Calculated properties

PET-OMat-S (machine-learned potential) run on trigonal Cu₃In₃SeS₅ [P31m, No. 157] (remark: without LO-TO splitting) finished: highest phonon wavenumber at q = 0 (without LO–TO splitting) = 319 1/cm
r2SCAN meta-GGA run on anti-NiAs-type niobium(III) nitride, [0001] axis strained uniaxially by -0.8% finished: mean transverse strain ε_trans = 0.158 %
r²SCAN+D3(BJ)-ATM run on trigonal Y₃As₂Bi [P-3m1, No. 164], biaxial ε∥ = +1.6%, (0001) plane finished: DOS within ~0.2 eV of EF = 0.141 states/eV per atom, total energy per atom referenced to zero strain = 5.394 meV/atom, avg. in-plane stress (+ = tension) = 1.996 GPa
DFT (PBEsol) run on tetragonal YbNi₂Si₂ [I4/mmm, No. 139], biaxial ε∥ = +1.5%, (100) plane finished: lowest zone-centre optic mode frequency (negative when imaginary) = 127.5 1/cm
r²SCAN+D3(BJ)-ATM run on triclinic CsAuSe₂O₈ [P-1, No. 2] finished: mh* (harmonic average over directions) = 2.690 m_0
DFT (PBEsol) run on NaLi2Nb3O6 [Cm] (remark: doubtful) finished: conduction-band effective mass = 1.35 m_0
SCAN run on tetragonal TiSiSb [P4/nmm, No. 129] finished: DOS within ~0.2 eV of EF = 0.434 states/eV per atom
r2SCAN meta-GGA run on tetragonal Mg₄Mn₄Si₃Ge [I4mm, No. 107] (remark: not the ground state; doubtful: the cells may be in different spin or electronic states, so their differences needn't come from the stated change) finished: magnetization M = 0.83 μB per atom
DFT (PBEsol) run on rhombohedral SrNiCu₂ [R-3m, No. 166] finished: B0 = 70 GPa
PET-OMat-S (machine-learned potential) run on HfCu4Al3 [P4/mmm] (remark: without LO-TO splitting) finished: highest phonon wavenumber at q = 0 (without LO–TO splitting) = 309 1/cm
HSE06 hybrid DFT run on BiCuO4 [Cmmm], -0.5% biaxial strain in the (001) plane finished: DOS within ~0.2 eV of EF = 0.211 states/eV per atom, total energy per atom referenced to zero strain = 0.380 meV/atom, avg. in-plane stress (+ = tension) = -1.242 GPa
AM05 run on tetragonal Au₂In [I4/mmm, No. 139] finished: B0 = 111 GPa
r²SCAN+rVV10+SOC run on rhombohedral Mg₂Pb₃S₃Se₂ [R-3m, No. 166], biaxial ε∥ = -1%, (10-10) plane finished: calculated Eg = 0.49 eV
DFT (PBEsol) run on In2AlGaSe6 [P1] (remark: without LO-TO splitting) finished: highest phonon wavenumber at q = 0 (without LO–TO splitting) = 395 1/cm
DFT (PBEsol) run on tetragonal VRh [P4/mmm, No. 123] finished: DOS within ~0.2 eV of EF = 1.075 states/eV per atom, average vF = 4.452 10⁵ m/s, G_VRH = 109.0 GPa, polycrystalline Young's modulus (Hill) = 286.9 GPa, elastic stiffness c11 = 462.0 GPa, elastic stiffness c12 = 119.7 GPa
MACE-MPA-0 (machine-learned potential) run on monoclinic Sn₂Ge₄Se₂TeS₃ [Cm, No. 8] finished: G_VRH = 13.95 GPa, polycrystalline Young's modulus (Hill) = 36.37 GPa, frequency of the highest optical mode at Γ in the computed cell = 238.0 1/cm, Poisson's ratio (Voigt–Reuss–Hill average) = 0.304, polycrystalline longitudinal elastic wave velocity vl = 3.115 km s⁻¹, isotropic aggregate VS = 1.655 km s⁻¹
PET-MAD-S 1.6 (machine-learned potential) run on trigonal Ga₂AlN₃ [P3m1, No. 156] finished: volume = 11.1 Å3/atom
vdW-DF2 run on orthorhombic LaRu₂Ge₂N [Fmmm, No. 69] finished: DOS within ~0.4 eV of EF = 0.547 states/eV per atom
HSE06 hybrid DFT run on Sn3Zn2SeSTe3 [Cm] finished: formation energy = -0.39 eV per atom
DFT (PBEsol) run on GaAl6P7 [R3m] finished: low-frequency dielectric constant = 10.8
r²SCAN-L run on YCu2Al3 [P6/mmm], +1.5% shear strain between [0001] and [11-20] finished: DOS within ~0.2 eV of EF = 0.247 states/eV per atom, total energy per atom referenced to zero strain = 0.952 meV/atom, shear stress component = 1.236 GPa
PET-OMat-S (machine-learned potential) run on trigonal In₄Al₂As₃Bi₃ [P3m1, No. 156] finished: volume = 32.4 Å3/atom
r²SCAN+D3(BJ) run on tetragonal BeZnGe₂As₄ [I-4, No. 82], [110] axis strained uniaxially by +1% finished: calculated Eg = 0.84 eV
vdW-DF-C09 run on trigonal Hg₆SSe₄Te [P3m1, No. 156] finished: volume = 28.7 Å3/atom
HSE06 hybrid DFT run on cubic perovskite SrFeO3 [Pm-3m], +1.5% biaxial strain in the (110) plane finished: volume = 11.5 Å3/atom
DFT (PBEsol) run on Tl2AgBiCl6 [Fm-3m] finished: formation energy = -0.86 eV per atom
r2SCAN meta-GGA run on CdHg3SeTe3 [R3m] finished: a = 9.144 Å, unit-cell parameter c = 11.23 Å, D_calc = 7.205 g/cm3, average nearest-neighbor distance = 2.749 Å, average distance between Hg and its 4 nearest neighbours = 2.807 Å
HSE06 hybrid DFT run on rhombohedral In₂GaAlP₄ [R3m, No. 160] finished: calculated Eg = 1.78 eV; vs experiment: Al0.25Ga0.25In0.5P (alloy, F-43m): band gap = 2.25 eV (disordered alloy, at direct-indirect crossover composition)
HSE12s run on orthorhombic BaAu₂ZnIn [F222, No. 22] finished: calculated Eg = 0.00 eV
HSE06 hybrid DFT run on rhombohedral magnesium silicofluoride (MgSiF₆) [R-3, No. 148] finished: conduction-band effective mass = 0.56 m_0
GLLB-SC run on KTaO3 [Pm-3m], -1% uniaxial strain along [111] finished: calculated Eg = 4.43 eV; vs experiment: unstrained KTaO3 (Pm-3m): band gap = 3.5 eV (powder, diffuse reflectance)
r2SCAN meta-GGA run on rhombohedral Ir₂NiPt₂ [R-3m, No. 166] finished: DOS within ~0.2 eV of EF = 0.963 states/eV per atom, spin polarisation near the Fermi level = -10.81 %, maximum local spin moment = 1.037 μB